1. Pt4Ni3Ga [I4/mmm]: PET-OMat-S (machine-learned potential) K_0 207 GPa
2. KMo2O2Cl7 [C2/c]: HSE E_form -1.45 eV/atom
3. TiAgCu4 [F-43m], substitutional Zn impurity at the Cu site, 1 out of 16: r²SCAN DOS near E_F (about ±0.4 eV) 0.545 states/eV per atom
4. MgLaAu2Zn2 [P-3m1], (10-10) surface plane, thickness t = 15.5 Å: r²SCAN mean nearest-neighbor separation 2.721 Å, geometric slab thickness excluding atomic radii 14.21 Å, shortest interatomic distance d_min 2.518 Å
5. WPt8 [I4/mmm], (001) surface plane, thickness t = 5.8 Å: WC DOS near E_F (about ±0.2 eV) 1.089 states/eV per atom
6. La4PdAg3 [Pmm2], neutral Ag monovacancy (site 1 of 3), 32-atom supercell, elemental reference states: r²SCAN E_form 0.90 eV
7. Heusler TiCo2Al: MS0 DOS near E_F (about ±0.4 eV) 0.332 states/eV per atom, spin polarization near the Fermi level 84.28 %, largest single-site spin moment (m_max) 0.844 Bohr magnetons; vs observed: ordered moment 0.35 μB (for Co)
8. vanadium nitride (VN) [I41md], substitutional Ni impurity at the vanadium site, 1 out of 18: r2SCAN+rVV10 substitution energy 4.45 eV
9. Ba5Mg4Ga, (110) film, about 9 Å thick ({110} on the underlying cubic axes): HSE workfunction 2.54 eV
10. ordered In0.5Al0.5P0.125As0.875 [R3m], neutral In monovacancy (site 1 of 4), 48-atom simulation cell: LDA largest single-site spin moment (m_max) 0.627 Bohr magnetons
11. thallium pentaphosphide (TlP5) [Pmc21], substitutional Se impurity at the P site (site 4 of 8), 1 out of 20: TPSS (remark: doubtful: it includes the strain energy of another functional's geometry) substitution energy 0.22 eV
12. Co5Pt6Cu, thin film exposing the (010) face, thickness ≈ 11 Å, indexed as {110} in the underlying tetragonal cell, Fe substituted for the outermost Co: r²SCAN DOS near E_F (about ±0.2 eV) 0.760 states/eV per atom, spin polarization near the Fermi level -57.72 %, largest single-site spin moment (m_max) 3.506 Bohr magnetons
13. ScZrBi [P4/nmm]: r²SCAN computed band gap 0.00 eV
14. Sn3Si2 [Imma]: optB86b-vdW DOS near E_F (about ±0.4 eV) 0.124 states/eV per atom
15. zirconium monosulfide (ZrS) [P4/nmm]: r2SCAN+SOC DOS near E_F (about ±0.4 eV) 0.584 states/eV per atom
16. La2Pt3PdSn2 [P3m1], neutral La monovacancy (8-fold site), 32-atom simulation cell: TASK DOS near E_F (about ±0.4 eV) 0.466 states/eV per atom